{"formula": "rhombohedral ordered Ge₀.₅Si₀.₅C", "sg": "R3m", "xc": "PBEsol on HSE06 bands + spin-orbit coupling", "remark": "doubtful", "hole mobility in the ab plane at room temperature [cm2/V·s]": 449.1, "hole drift mobility μ_p (∥ c, T = 300 K) [cm2/V·s]": 51.02, "μ_p (∥ strained plane, avg., 300 K) [cm2/V·s]": 449.1, "out-of-plane hole mobility at room temperature (normal to the strain plane) [cm2/V·s]": 51.02}
{"formula": "trigonal YOF", "xc": "PBEsol", "softest optical mode frequency at q = 0 (negative if unstable) [1/cm]": 136.8}
{"formula": "NiAs-type TiAs", "xc": "PET-OMAD-S (machine-learned potential)", "average volume per atom [A^3/atom]": 17.0}
{"formula": "B4AsN3", "sg": "P-43m", "xc": "PET-OMAD-S (machine-learned potential)", "average volume per atom [A^3/atom]": 7.7}
{"formula": "TaNbC2", "sg": "P-6m2", "xc": "PET-OMat-S (machine-learned potential)", "elastic stiffness coefficient c44 [GPa]": 118.7, "Hill-averaged Poisson ratio": 0.385}
{"formula": "NaCl-type SrO", "case": "at 12 GPa", "xc": "GW (G0W0 from PBE)", "calculated bandgap energy [eV]": 4.86, "measured": "SrO (rocksalt, Fm-3m) at ambient pressure: band gap 6.1 eV (powder, O K-edge XES and XAS)"}
{"formula": "L12 Ga₃Sc", "sg": "Pm-3m", "xc": "PET-OMAD-S (machine-learned potential)", "E_form [eV atom⁻¹]": -0.55}
{"formula": "AgCuPt", "sg": "F-43m", "xc": "PBEsol", "ρ(300 K) [micro-ohm cm]": 14.3}
{"formula": "trigonal AuAg", "sg": "P3m1", "xc": "PBEsol", "ρ(300 K) [micro-ohm cm]": 2.6}
{"formula": "D022 NbAl3", "sg": "I4/mmm", "case": "at 15 GPa", "xc": "PBEsol", "average volume per atom [A^3/atom]": 14.3}
{"formula": "cubic BAs", "sg": "F-43m", "case": "+3% biaxial strain in the (001) plane", "xc": "PBEsol", "calculated bandgap energy [eV]": 0.47, "measured": "unstrained BAs (zincblende, F-43m): band gap 1.82 eV"}
{"formula": "tetragonal GaBAs₂", "sg": "P-4m2", "case": "+2% biaxial strain in the (001) plane", "xc": "PBEsol", "softest optical mode frequency at q = 0 (negative if unstable) [1/cm]": 107.4, "lattice thermal conductivity at room temperature, averaged over x, y and z [W/(m·K)]": 44.15, "κ_lat ⊥ c at room temperature [W/(m·K)]": 48.79, "κ_L,c(300 K) [W/(m·K)]": 34.87, "lattice thermal conductivity (κ_xx + κ_yy + κ_zz)/3 at room temperature with one isotope per element [W/(m·K)]": 46.55}